{"formula": "ordered Rb₀.₅K₀.₅InTe₂", "sg": "I422", "xc": "HSE06", "theoretical smallest direct gap [eV]": 2.08, "theoretical band gap including spin-orbit coupling [eV]": 1.58, "theoretical min. direct gap (incl. SOC) [eV]": 2.06}
{"formula": "Ca₂PtPuO₆", "sg": "C2/m", "xc": "HSE06", "theoretical smallest direct gap [eV]": 1.71}
{"formula": "Sr₇Hf(BO₃)₆", "sg": "R3̄", "xc": "HSE06", "theoretical smallest direct gap [eV]": 6.16, "theoretical band gap including spin-orbit coupling [eV]": 6.12, "theoretical min. direct gap (incl. SOC) [eV]": 6.15}
{"formula": "Mg2GeSiN4", "sg": "Pmn21", "xc": "HSE06", "theoretical smallest direct gap [eV]": 3.97, "theoretical band gap including spin-orbit coupling [eV]": 3.97}
{"formula": "K₃CuNi₂F₉", "sg": "C2/m", "xc": "r2SCAN+U", "theoretical smallest direct gap [eV]": 1.21}
{"formula": "Ca₅Mn₄O₉", "sg": "Cm", "xc": "HSE06", "theoretical smallest direct gap [eV]": 3.92}
{"formula": "AgCd2GaSe4", "sg": "I-42m", "xc": "GW (G0W0 from r2SCAN)", "theoretical smallest direct gap [eV]": 1.56, "quasi-particle pole strength at the valence band top": 0.76, "spectral weight of the quasiparticle peak at the CBM": 0.79, "theoretical band gap including spin-orbit coupling [eV]": 1.51, "theoretical min. direct gap (incl. SOC) [eV]": 1.51, "measured": "AgCd2GaSe4 (Pmn21): band gap 1.7 eV (293 K, optical absorption edge)"}
{"formula": "ordered PbTe₀.₅Se₀.₂₅S₀.₂₅", "sg": "P2/m", "xc": "r2SCAN+rVV10", "theoretical smallest direct gap [eV]": 0.76, "theoretical band gap including spin-orbit coupling [eV]": 0.07}